formula & space group & system & method & remark & result & expt. \\
\hline
NbSn4 & I-42m & - & PET-OMat-S (machine-learned potential) & - & volume 26.0 Å³ per atom & - \\
NbMoN2 & P-3m1 & - & MACE-MPA-0 (machine-learned potential) & - & formation energy -0.67 eV per atom & - \\
PdSnSe4 & C2/m & started as C2/m & rVV10 & without LO-TO splitting & highest zone-center phonon frequency 224 cm⁻¹ & - \\
Ba3SrMg4 & P4/mmm & -1.5% uniaxial strain along [001] & LDA & doubtful & energy relative to the unstrained cell 0.277 meV/atom & - \\
dicalcium cuprate & Immm & at 20 gigapascals & r2SCAN & - & lattice constant a 3.037 Å; lattice constant b 3.667 Å; lattice constant c 11.75 Å; density 4.866 g/cm³; mean distance to the nearest neighbour 1.983 Å; shortest distance from Ca to its first shell of neighbours 2.217 Å & Ca2CuO3 (Immm): a = 3.259, b = 3.779, c = 12.239 Å (diffraction, on the paper's own axes); Ca2CuO3 (Immm) at ambient pressure: density 4.21 g/cm³ (single crystal, X-ray density) \\
ZrTi2NbN4 & R3m & - & PBEsol & - & formation energy -1.75 eV per atom & - \\
AgAlSeSO8 & C2/m & C2/m order with 100% unlike pairs & r2SCAN & - & volume 12.5 Å³ per atom & - \\
Ta2Cu3 & P4/nmm & - & SCAN & - & density of states within about 0.2 eV of the Fermi level 0.701 states/eV per atom & - \\
Pb3Hg2Se2Te3 & Immm & - & PBEsol & - & density of states within about 0.2 eV of the Fermi level 0.182 states/eV per atom & - \\
barium aluminum niobate & Fm-3m & (111) in-plane biaxial strain of +2% & HSE06 & - & volume 12.9 Å³ per atom & - \\
ordered In0.5Ga0.5N & P3m1 & - & PET-OMAD-S (machine-learned potential) & - & bulk modulus 149 GPa & - \\
CsNa2SbSe4 & I-42m & +1.6% axial strain along [100] at fixed cross-section & DD-r2SCANH & - & calculated smallest direct gap 3.458 eV & - \\
ZrVCu2Ga4 & P4mm & - & WC & - & density of states within about 0.2 eV of the Fermi level 0.539 states/eV per atom & - \\
In2GaAl2N5 & I-4m2 & - & PBEsol & doubtful & static dielectric constant 11.5 & - \\
CaMg3La2Ni4 & C222 & - & N12 & - & formation energy -0.13 eV per atom & - \\
manganese disulphide & P63mc & (0001) in-plane biaxial strain of -3.6% & r2SCAN+rVV10 & - & net magnetic moment 0.99 μB per atom & - \\
Ta4WC4 & I4/m & - & AM05 & - & density of states within about 0.2 eV of the Fermi level 0.250 states/eV per atom & - \\
Co2Au5Si & Pbam & - & optB86b-vdW & doubtful: it includes the strain energy of another functional's geometry & formation energy 0.09 eV per atom & - \\
AlH3 & R-3c & - & r2SCAN & - & calculated band gap 3.05 eV & optical gap 3.72 eV (powder, UV-vis diffuse reflectance absorption edge) \\
Li2BaPH & Cmcm & - & SevenNet-0 (machine-learned potential) & without LO-TO splitting & highest zone-center phonon frequency 645 cm⁻¹ & - \\
Ni2AgCuIn2 & P-6m2 & - & HSE06 & without LO-TO splitting & highest zone-center phonon frequency 226 cm⁻¹ & - \\
YCo2Ge2 & I4/mmm & - & PBEsol & - & density of states within about 0.2 eV of the Fermi level 0.649 states/eV per atom & - \\
ordered Sb3Te0.5Se1.5 & Pm & (100) in-plane biaxial strain of +2.4% & r2SCAN & - & volume 30.6 Å³ per atom & - \\
MnNi6Hg & P4/mmm & - & SevenNet-l3i5 (machine-learned potential) & - & formation energy 0.07 eV per atom & - \\
CaNi2GeSi & P4/nmm & lattice fixed to that of CaPt2GeSi & HISS & - & calculated band gap 0.00 eV & - \\
Cs2LiBiCl6 & Fm-3m & lattice fixed to that of Cs2LiInCl6 & HSE06 & - & bulk modulus 30 GPa & - \\
RbAuF6 & R-3 & - & r2SCAN & - & hole mass (harmonic mean over directions) 4.532 m_e & - \\
V2CoNi2Si4 & P3m1 & - & SCAN+rVV10 & - & net magnetic moment 0.17 μB per atom & - \\
In4SiO8 & C2/m & at 8 GPa & HSE06 & - & calculated band gap 3.03 eV & - \\
La2PbI2 & R-3m & - & HLE17 & - & median energy of the optical transitions 1.207 eV & - \\
AgTaO3 & C2/m & at 1.5 GPa & r2SCAN-L & - & hole mass (harmonic mean over directions) 1.395 m_e & - \\
ZrNbV4 & Cm & - & r2SCAN & - & density of states within about 0.4 eV of the Fermi level 1.523 states/eV per atom & - \\